| Compound | Symmetry | Case | Theory | Remark | Result |
|---|---|---|---|---|---|
| ordered In1.75Al0.25Se5 | Cm | (10-1) face | r²SCAN+rVV10 | - | surface energy γ 0.15 J/m2 |
| CaPdHg5 | P4/mmm | - | RPBE | relaxed again to a volume 11% larger than its try's | Ead of H using RPBE 0.28 eV |
| Ba7MgW8O32 | P1 | - | B3LYP | - | heat of formation -2.85 eV per atom |
| GaNbV2O8 | Cm | - | HSE06 | the magnetic order is undecided | net magnetic moment μ 0.17 μB/atom |
| AuHgZn2As2Br2 | Pmma | - | r²SCAN | - | net magnetic moment μ 0.00 μB/atom |
| TiPt7 | Fm-3m | - | r²SCAN | - | average volume per atom 15.2 Å3/atom |
| Sb16Se21S3 | P-1 | (001) surface | r²SCAN+rVV10 | - | surface energy γ 0.21 J/m2 |
| Ge2ON2 | Cmc2_1 | - | HSE06 | - | net magnetic moment μ 0.00 μB/atom |
| LuY15Mo16O48 | Cm | (021) face | r²SCAN+U | - | surface energy γ 1.62 J/m2 |
| Zr5NiGe3 | P6_3/mcm | (10-10) face, ISPIN = 1 | r²SCAN | - | work function Φ 4.16 eV |
| SrLaAlO4 | P212121 | - | r²SCAN | - | net magnetic moment μ 0.00 μB/atom |
| Ni8Ir | I4/mmm | - | r²SCAN | - | shear modulus G 111 GPa; Young's modulus of elasticity 287 GPa |
| La2ReO5 | I4/m | - | PBEsol | - | average volume per atom 14.7 Å3/atom |
| Cu5Zn4Te3O18 | C2/c | (111) surface | r²SCAN | may be polar | surface energy γ 1.00 J/m2 |
| NaAlP2S6 | Fdd2 | - | r²SCAN | - | net magnetic moment μ 0.00 μB/atom |
| TlHgAsS3 | Cmce | - | r²SCAN+rVV10 | - | bulk modulus K 28 GPa |
| P4O7 | P21/c | (20-1) surface | r²SCAN+rVV10 | - | surface energy γ 0.17 J/m2 |
| Sr2AlO3Br | P2_1/c | - | an estimate of Ce³⁺'s light (r²SCAN+U ΔSCF and a learned potential's force constants, scaled to measurement) | - | estimated Ce³⁺ 5d→4f emission energy 3.05 eV |
| ordered Hf0.2Zr0.8N | I4/m | - | r²SCAN | - | elongation ratio of the Wulff shape 1; flatness of the equilibrium crystal habit 1; ⟨γ⟩_Wulff 1.586 J/m2; formation energy of a 5 nm nanoparticle -1.753 eV per atom; equilibrium morphology sphericity 0.81 |
| chalcopyrite LiInSe2 | - | - | G₀W₀@r²SCAN (with r²SCAN's spin-orbit coupling added) | - | theoretical direct QP gap minus fundamental QP gap (G_0W_0, SOC included) 0.00 eV |
| CsAlS3 | P21/c | - | r²SCAN+rVV10 | - | heat of formation -1.23 eV per atom |
| LiNiVO4 | P4322 | - | r²SCAN+U | - | heat of formation -2.13 eV per atom |
| orthorhombic LaYO3 | Pnma | - | r²SCAN | - | high-frequency dielectric constant ε∞ (r2SCAN) 4.25 |
| AgBiS | Pnma | - | r²SCAN | - | net magnetic moment μ 0.00 μB/atom |
| SbTe2 | P-3m1 | (11-21) surface | rev-vdW-DF2 | - | surface energy γ 0.33 J/m2 |
| Cu2CdSiTeS3 | Cm | (010) face | the study of adsorption in HSE06 (starting from r²SCAN's structures) | at this coverage | E_ads(H) from HSE06 0.87 eV |
| Fe4Ni3 | P-1 | - | r²SCAN | - | largest atomic magnetic moment 2.93 μB; net magnetization 1.98 T; Fermi-level spin polarization magnitude 60 %; ferromagnetic stabilization energy relative to the lowest competing magnetic order 52 meV per magnetic atom |
| Er5Au2Bi | I4/mcm | - | r²SCAN+rVV10 | - | contribution of {001} to the surface area of the equilibrium crystal shape (ECS) 15.8 % |
| ordered Cd0.5Zn0.5Te | I-42d | - | r²SCAN | - | average volume per atom 31.7 Å3/atom |
| Ag2Te2Se | R-3m | (111) surface | r²SCAN+rVV10 | - | work function Φ 4.98 eV |
| U8PtSb8Te7 | I4mm | - | r²SCAN+rVV10 | - | largest atomic magnetic moment 2.63 μB; net magnetization 0.37 T; Fermi-level spin polarization magnitude 78 %; ferromagnetic stabilization energy relative to the lowest competing magnetic order 5 meV per magnetic atom |
| MgAl2SiN4 | Pmn21 | - | HSE06 | - | theoretical smallest direct band-gap energy Eg,dir 5.80 eV |